{"compound": "Ag3Zn", "space_group": "No. 221", "method": "WC", "cell volume per atom [A^3/atom]": 16}
{"compound": "ZnCu2MgO4", "space_group": "No. 25", "system": "Pmm2 order with 100% unlike pairs", "method": "PBEsol", "cell volume per atom [A^3/atom]": 11}
{"compound": "perovskite NiKF3", "system": "-1.5% biaxial strain in the (001) plane", "method": "r2SCAN", "cell volume per atom [A^3/atom]": 12}
{"compound": "Pd12Pt3Fe", "space_group": "No. 123", "system": "at 5 GPa", "method": "EAM (force field)", "cell volume per atom [A^3/atom]": 14}
{"compound": "MgHg2Pb2Te5", "space_group": "Imm2", "method": "AM05", "cell volume per atom [A^3/atom]": 40}
{"compound": "Sc2In3YP6", "space_group": "P3m1", "method": "MACE-MPA-0 (machine-learned potential)", "cell volume per atom [A^3/atom]": 21}
{"compound": "Rb2SnClBr5", "space_group": "I4mm", "method": "PET-OMAD-S (machine-learned potential)", "cell volume per atom [A^3/atom]": 33}
{"compound": "Mo2W2P5As3", "space_group": "No. 8", "system": "at 6 GPa", "method": "r2SCAN", "cell volume per atom [A^3/atom]": 15}
{"compound": "CoHfSi", "space_group": "No. 62", "system": "-2% biaxial strain in the (010) plane", "method": "MACE-MPA-0 (machine-learned potential)", "cell volume per atom [A^3/atom]": 14}
{"compound": "GaPtZrLi", "space_group": "No. 216", "method": "r2SCAN", "cell volume per atom [A^3/atom]": 16}
{"compound": "V2Hf2SiGe", "space_group": "No. 65", "method": "r2SCAN", "cell volume per atom [A^3/atom]": 16}
{"compound": "CoPt3Ni2Si3", "space_group": "Imm2", "system": "+1.5% uniaxial strain along [001]", "method": "HSE06", "cell volume per atom [A^3/atom]": 13}
{"compound": "Cd3Hg2Se5", "space_group": "Imm2", "method": "LDA", "cell volume per atom [A^3/atom]": 28}
{"compound": "orthorhombic KCNS", "system": "+1% uniaxial strain along [100]", "method": "LDA", "cell volume per atom [A^3/atom]": 19, "lab value": "unstrained KCNS (Pbcm): volume = 20.93 Å³/atom (diffraction)"}
{"compound": "Ni3Cr", "space_group": "No. 47", "method": "PET-OMat-S (machine-learned potential)", "cell volume per atom [A^3/atom]": 11}
{"compound": "Au2Ba2Te2Se", "space_group": "No. 12", "method": "PBEsol", "cell volume per atom [A^3/atom]": 34}